Simulation summary

Q: What does DFT-LDA give for rutile WO2 (pressurized to 1.5 GPa)?
A: The V/N is 10.8 Å3/atom.
Experiment gives WO2 (P21/c) at ambient pressure a volume of 11.09 Å³/atom (diffraction).

Q: What does GGA-PBEsol give for Co3ScB2 (#191)?
A: The V/N is 10.0 Å3/atom.
In experiments on Co3ScB2 (P6/mmm), the volume is 10.23 Å³/atom (diffraction).

Task: estimate the r²SCAN result for Al2PAs (P-4m2).
Answer: min. optical phonon freq. at Γ (imag. as negative) 94.58 cm⁻¹

Task: estimate the GGA-PBEsol result for YbFCl (#129).
Answer: directional harmonic mean hole mass ⟨1/mh*⟩⁻¹ 1.082 mₑ and median of the energy distribution of optical transitions 10.32 eV

Q: What does r²SCAN+rVV10 give for Cu7Co2 (#162)?
A: The V/N is 11.2 Å3/atom.

Q: What does MGGAC give for HfLi2K2Te4 (#12) (remark: doubtful)?
A: The directional harmonic mean hole mass ⟨1/mh*⟩⁻¹ is 0.515 mₑ.

Q: What does GGA-PBEsol give for Al2CrNb3B2 (#156)?
A: The stiffness matrix element C33 is 254.8 GPa, the stiffness matrix element C44 is 139.2 GPa, the ν (Hill average) is 0.234, the polycrystalline longitudinal sound velocity is 7.190 km/s, the vt (polycrystal) is 4.240 km/s and the θD from elastic constants is 578.8 K.

Task: estimate the HSE result for PbCoMg (#129).
Answer: E_form 0.24 eV atom⁻¹

Task: estimate the GGA-PBEsol result for Zr2Si (#140) (+2.4% uniaxial deformation along [110], cell otherwise fixed).
Answer: average DOS within approximately ±0.2 eV of the Fermi level 0.536 states/eV per atom, energy relative to the unstrained structure 7.186 meV atom⁻¹ and uniaxial stress (+ tensile, − compressive) 5.438 GPa

Q: What does HSE06+D3(BJ) give for SnSe2 (R-3m)?
A: The computed electronic band gap is 0.99 eV.
In the lab, SnSe2 (phase not stated) shows a band gap of 1.0 eV (single crystal, indirect, forbidden transitions, optical absorption).

Task: estimate the PBEsol+SOC result for TiCoNiAl (F-43m).
Answer: average DOS within approximately ±0.4 eV of the Fermi level 0.835 states/eV per atom and largest absolute orbital contribution to an atom's magnetic moment 0.017 μB

Task: estimate the GGA-PBEsol result for VRe3S4Te4 (#160).
Answer: V/N 20.8 Å3/atom

Task: estimate the HSE03 result for C6H7NO3 (#11) (pressurized to 1.5 GPa) (remark: doubtful).
Answer: directional harmonic mean hole mass ⟨1/mh*⟩⁻¹ 2.090 mₑ

Task: estimate the DFT-LDA result for YMnC (P42/mmc) (remark: not the ground state).
Answer: computed electronic band gap 0.00 eV

Task: estimate the SevenNet-l3i5 (machine-learned potential) result for Ag2Zn2F7 (C2/m) (remark: doubtful: it relaxed to a cell whose proportions differ from the given one's by over 8%).
Answer: bulk modulus K 32 GPa

Q: What does HSE give for ZrSnPt2Se8 (P1) (+2% biaxial strain in the (001) plane, other dimensions held)?
A: The computed electronic band gap is 1.16 eV.